When La2ScV (space group Pmm2) is calculated with PBE+rVV10L, the net magnetic moment is 0.56 μB/atom.
We ran LDA (VWN) on monoclinic ReMnS4 (space group P2/m) and found that its net magnetic moment is 0.13 μB/atom.
When cattierite (CoS2) is calculated with PW91, the net magnetic moment is 0.30 μB/atom. In experiments on it, the saturation moment per atom is 0.3 μB (cubic pyrite).
We ran GGA-PBEsol on trigonal Ni2PdCo3 (space group P3m1) and found that its net magnetic moment is 1.14 μB/atom.